DFT results

compound, symmetry, system, expt., functional, remark, result
Bi2NiS2Te2, -, two-dimensional crystal, -, PW91, doubtful, electron affinity 4.54 eV
trigonal WSnPtS6, "P3m1, no. 156", -, -, rev-vdW-DF2, -, D_calc 6.388 g/cm^3; mean NN distance 2.468 Å; lattice constant a 3.507 Å; c 16.84 Å; mean distance between the tungsten site and the 6 closest atoms 2.471 Å
cubic PbIn2, "Fd-3m, no. 227", -, -, PET-OMat-S (machine-learned potential), -, lowest Γ-point phonon frequency excluding acoustic modes (imaginary reported as negative) -32.43 cm-1
tetragonal SnNaP, "P4/nmm, no. 129", -, -, PBEsol, -, D_calc 3.641 g/cm^3; mean NN distance 2.766 Å; lattice constant a 5.170 Å; c 5.893 Å; mean distance between the tin site and the 4 closest atoms 2.753 Å
GeBiSbTe4, -, two-dimensional crystal, -, PET-OMat-S (machine-learned potential), without LO-TO splitting, maximum zone-center phonon frequency (no LO-TO splitting) 164 cm-1
Fe2Pt3Mn3, P4mm, -, -, PBEsol, doubtful, magnetic moment 0.48 μ_B/atom
monoclinic MoW6Ta, "P2/m, no. 10", "biaxially strained by +2% in the (001) plane, cell otherwise fixed", -, EAM (force field), -, strain energy 25.32 meV atom⁻¹; mean in-plane stress σ_∥ (positive = tensile) 12.02 GPa
KBS2, Cm, at 5 GPa, -, PBE, doubtful: it relaxed to a cell whose proportions differ from the given one's by over 8%, calculated direct band gap 1.187 eV
antifluorite Mg2Sn, Fm-3m, -, "highest zone-centre phonon 221 cm⁻¹ (antifluorite, ceramic, 300 K, Raman spectroscopy)", PBE, without LO-TO splitting, maximum zone-center phonon frequency (no LO-TO splitting) 230 cm-1
ZrSSe, -, sheet, -, HSE06, -, calculated electronic band gap 1.46 eV
orthorhombic Ti2ZrHfSe8, "Pmm2, no. 25", -, -, r2SCAN, doubtful: it includes the strain energy of another functional's geometry, formation energy from the elements -0.98 eV/atom
Ta5TiN3, Cm, -, -, MACE-MPA-0 (machine-learned potential), -, B_0 293 GPa
Ti2CuAl, P4/mmm, -0.5% biaxial strain in the (001) plane, -, LDA, -, "near-Fermi-level density of states (DOS, window half-width ≈ 0.2 eV) 1.002 states/eV per atom"
KLaHf2O6, I-42m, -, -, r2SCAN, -, atomic volume 13.6 Å³/atom
AuZn2Ga2, Ccc2, -0.5% biaxial strain in the (010) plane, -, PBE, doubtful, mean in-plane stress σ_∥ (positive = tensile) -0.406 GPa
Sc2InGaAl2N6, C2, at 4 GPa, -, MACE-MPA-0 (machine-learned potential), -, atomic volume 10.3 Å³/atom
orthorhombic Ru3VZr2Si3, "Amm2, no. 38", +1.2% isotropic strain within the (001) plane, -, PBE, -, longest center-to-vertex distance in the Ru coordination polyhedron 3.059 Å; perpendicular strain ε_⊥ along the (001) normal -0.915 %
trigonal Hf3SnSe2Te6, "P3m1, no. 156", -, -, r2SCAN+rVV10, -, calculated electronic band gap 0.00 eV
cubic ZrSiO4, "F-43m, no. 216", -, "ZrSiO4 (zircon, tetragonal, I41/amd): bulk modulus 227 GPa (single crystal, high-pressure single-crystal XRD)", MACE-MPA-0+D3(BJ) (machine-learned potential), -, B_0 100 GPa
IrCo3, Cmmm, -1.5% biaxial strain in the (001) plane, -, PBEsol, -, longest center-to-vertex distance in the Ir coordination polyhedron 2.586 Å; perpendicular strain ε_⊥ along the (001) normal 0.924 %
Cu2PbO2, C2/c, -, -, PBE, -, electron effective mass 0.43 m_0
rhombohedral GaIn3SbP3, "R3m, no. 160", -1% isotropic strain within the (0001) plane, -, PBE, -, strain energy 1.943 meV atom⁻¹; mean in-plane stress σ_∥ (positive = tensile) -1.167 GPa
tetragonal NbLuO4, "P-4m2, no. 115", at a pressure of 4 GPa, -, r2SCAN, -, reciprocal of the direction-averaged inverse hole effective mass 1.456 m_0
BaBeTe2, R-3m, -, -, PBEsol, -, electron effective mass 0.37 m_0